{"formula": "boron subarsenide (B₆As)", "case": "sheared by +0.75% between the [0001] and [112̄0] axes", "xc": "GGA-PBEsol", "static ε_r": 8.2}
{"formula": "C₁₆H₄₈Ge₄Al₂P₂", "sg": "P1̄, triclinic", "xc": "rVV10", "remark": "doubtful", "hole conductivity effective mass (directional harmonic mean) [m_0]": 3.316}
{"formula": "Mg₂SnCdSe₄", "sg": "C2/m, monoclinic", "case": "biaxial ε_∥ = -0.75%, (010) plane", "xc": "PET-MAD-S 1.6 (machine-learned potential)", "volume [Å³ per atom]": 22.6}
{"formula": "C₈H₆O₂", "sg": "P2₁/c, monoclinic", "xc": "r2SCAN+rVV10", "formation enthalpy [eV per atom]": -0.15}
{"formula": "WInO₄", "sg": "P3̄m1, trigonal", "case": "biaxial ε_∥ = -2%, (101̄0) plane", "xc": "GGA-PBEsol", "elastic strain energy [meV/atom]": 3.188, "mean biaxial stress (tension positive) [GPa]": -1.222}
{"formula": "Ca₂RhO₄", "sg": "I4/mmm, tetragonal", "xc": "MACE-MPA-0 (machine-learned potential)", "remark": "without LO-TO splitting", "highest Γ-point phonon frequency [cm-1]": 675}
{"formula": "3R-NbS₂", "xc": "optPBE-vdW", "C13 [GPa]": 6.22, "C33 [GPa]": 39.10, "C44 [GPa]": 6.52, "ν_VRH": 0.283}
{"formula": "Cu2HgSiO4", "sg": "Pmn21", "case": "-2.25% uniaxial strain along [010], other dimensions held", "xc": "optB88-vdW", "elastic strain energy [meV/atom]": 2.157, "axial stress under uniaxial loading (tensile positive) [GPa]": -2.436}
{"formula": "BaOsGeO6", "sg": "P-31m", "xc": "MACE-MPA-0 (machine-learned potential)", "volume [Å³ per atom]": 15.4}
{"formula": "GaAl₃P₃As", "sg": "R3m, rhombohedral", "case": "lattice parameters set to GaAl₃P₃Sb values", "xc": "LDA", "θ_D from elastic constants [K]": 464.5}
{"formula": "NbMoCu₃Al₃", "sg": "Pmm2, orthorhombic", "case": "-1.2% [001] uniaxial strain", "xc": "r²SCAN", "a-axis lattice constant [Å]": 3.817, "unit cell dimension b [Å]": 3.919, "lattice parameter c [Å]": 7.576, "ρ [g/cm3]": 6.747, "mean NN distance [Å]": 2.622, "smallest first-neighbour distance of aluminum [Å]": 2.562}
{"formula": "IrCo₈", "sg": "I4/mmm, tetragonal", "case": "at 12 gigapascals", "xc": "GGA-PBEsol", "density of states within about 0.2 eV of the Fermi energy [states/eV per atom]": 1.344, "spin polarisation of the electronic states near the Fermi level [%]": -33.78, "maximum local spin moment [μB]": 1.529}
{"formula": "Sc₄GaSeS₂", "sg": "P2/m, monoclinic", "xc": "SevenNet-l3i5 (machine-learned potential)", "bulk elastic modulus [GPa]": 89}
{"formula": "Be₂Hg₂ZnTe₅", "sg": "I4̄m2, tetragonal", "xc": "r²SCAN", "calculated minimum direct band gap [eV]": 0.944}
{"formula": "RuPd₅", "sg": "C2/m, monoclinic", "xc": "r²SCAN", "calculated E_gap [eV]": 0.00}
{"formula": "ZnPbHg₆S₈", "sg": "Pm, monoclinic", "case": "lattice parameters set to ZnPbHg₆Se₈ values", "xc": "HSE", "calculated minimum direct band gap [eV]": 1.291}
{"formula": "PdCu4Mg3Zn", "sg": "Fmm2", "xc": "GGA-PBEsol", "density of states within about 0.2 eV of the Fermi energy [states/eV per atom]": 0.314}
{"formula": "B2 TiRu", "sg": "Pm-3m", "case": "-0.75% uniaxial strain along [111]", "xc": "SCAN", "volume [Å³ per atom]": 14.1, "experiment": "unstrained TiRu (Pm-3m): volume = 14.47 Å³/atom (diffraction)"}
{"formula": "BaAl₂SnO₆", "sg": "R3̄, rhombohedral", "xc": "r²SCAN", "formation enthalpy [eV per atom]": -2.86}
{"formula": "Mg₂SnSiN₄", "sg": "I4̄2m, tetragonal", "xc": "r²SCAN", "volume [Å³ per atom]": 12.1}
{"formula": "V₂Co₃Ni", "sg": "C2, monoclinic", "xc": "SOGGA11", "formation enthalpy [eV per atom]": -0.11}
{"formula": "Ti2WMoS8", "sg": "Pmm2", "xc": "rMS-RPBEl", "remark": "doubtful: it includes the strain energy of another functional's geometry", "formation enthalpy [eV per atom]": -0.88}
{"formula": "Y₂Zr₂Rh₃", "sg": "R3̄m, rhombohedral", "xc": "r²SCAN", "volume [Å³ per atom]": 21.3}
{"formula": "LaTiP₂", "sg": "R3̄m, rhombohedral", "xc": "PET-OMat-S (machine-learned potential)", "volume [Å³ per atom]": 20.6}